First-principles data

At the PBE+D3 level, the (11-20) surface of strontium aluminum silicide (SrAl2Si2) (P-3m1, no. 164) (t_film = 6.3 Å) shows a density of states within about 0.2 eV of the Fermi energy of 0.251 states/eV per atom.
According to HSE03, indium gallium copper oxide (InGaCuO4) (R3m, no. 160) has a magnetic moment of 0.14 μB/atom.
According to PBEsol, the neutral Mg_Sc defect in intermetallic MgSc2Ga2 (P4/mbm, no. 127) (supercell size: 30 atoms) has a density of states within about 0.4 eV of the Fermi energy of 0.670 states/eV per atom.
At the MACE-MPA-0 (machine-learned potential) level, the Fe_Al defect (site 4 of 4) in Al4P3Sb (R3m, no. 160) (substituted fraction x = 1/16) shows a substitution energy of 1.89 eV.
At the LDA level, a freestanding sheet of MgH4ZnO4 shows an electron affinity (EA) of 1.62 eV.
According to rVV10, manganese zinc chloride (MnZnCl4) (C2/m, no. 12) has a calculated electronic band gap of 1.61 eV.
At the PBE+D3(BJ) level, a sheet of 6R-TaS2 (R3m) (1 layer) shows a heat of formation of -1.05 eV per atom.
At the r2SCAN level, Ni substituting for Cr in W2MoCrN4 (P-3m1) (1 in 4) (remark: doubtful) shows a largest on-site spin moment of 2.369 Bohr magnetons.
At the SCAN level, the Si_B defect in AlBSb2 (P-4m2, no. 115) (substituted fraction x = 1/8) (remark: doubtful: it includes the strain energy of another functional's geometry) shows a substitution energy of -0.26 eV.
When bulk Ta2O5 (Amm2) is measured, the band gap is 4.0 eV (powder, diffuse reflectance). According to HSE06@PBE, the (110) surface of tantalum oxide (Ta2O5) (Cmmm, no. 65) (t_film = 14.9 Å) has a calculated E_g^dir of 4.706 eV.
At the r2SCAN level, the (111) surface of Cs2ZrI6 (Fm-3m) (6.7 Å film) shows a mean NN distance of 3.119 Å, a z_max − z_min of the slab's atomic positions of 3.353 Å and a shortest interatomic distance of 2.879 Å.
According to optB88-vdW, the Sb_S defect in TaMoSSe3 (P3m1, no. 156) (substituted fraction x = 1/4) has a density of states within about 0.4 eV of the Fermi energy of 0.382 states/eV per atom.
According to PBE, Ti2CN (10-10) (P-3m1, no. 164) (t_film = 5.2 Å) has a density of states within about 0.2 eV of the Fermi energy of 0.770 states/eV per atom.
According to PBE+U, the (001) surface of HoBi (Fm-3m) (6.3 Å film) (remark: doubtful: the cell isn't fully relaxed) has a surface energy of 0.31 J/m².
When Ag3Sn (Pmmn) is measured, the band gap is 0 eV (a metal, no gap). According to r²SCAN+D3(BJ)+SOC, epsilon-Ag3Sn (Pmmn, no. 59) has a calculated electronic band gap of 0.00 eV.
At the r2SCAN level, the B_C defect (site 4 of 5) in aluminum hafnium zirconium carbide (Al4HfZrC5) (R3m, no. 160) (substituted fraction x = 1/15) shows a substitution energy of 2.56 eV.
At the optB88-vdW level, InAlNSb (11-20) (P3m1, no. 156) (t_film = 3.9 Å) shows an electron affinity (EA) of 3.80 eV.
According to PBE+D3(BJ), the (11-20) surface of Li4CdP2 (R-3m) (6.6 Å film) has a valence band maximum below the vacuum level of 4.20 eV.
According to PBE+D3, a neutral O vacancy (site 3 of 3) in SnGe2O6 (C2) (36-atom cell) has a calculated largest energy gap near the Fermi level of 2.676 eV and a calculated E_LUMO − E_HOMO of 2.676 eV.
At the PBE level, the Au_Pt defect in intermetallic CoPtNiAl3 (C2/m, no. 12) (substituted fraction x = 1/4) (remark: doubtful) shows a net spin magnetic moment per cell of 2.039 Bohr magnetons.
At the PBEsol level, Cd3ZnS2Se2 (11-20) (R3m, no. 160) (t_film = 8.2 Å) shows a valence band maximum below the vacuum level of 5.88 eV.
According to RPBE, the neutral V_Te defect (next to 3 Bi) in a sheet of Bi3SbSe3Te3 (supercell size: 20 atoms) (remark: doubtful) has an electron affinity (EA) of 4.50 eV.
According to vdW-DF-cx, the Sb_Se defect (site 2 of 3) in InGa3TeSe3 (P3m1, no. 156) (substituted fraction x = 1/12) (remark: doubtful) has a net spin magnetic moment per cell of 0.333 Bohr magnetons and a largest on-site spin moment of 0.152 Bohr magnetons.
At the PBE level, a sheet of As4Se5S shows an electron affinity (EA) of 3.74 eV.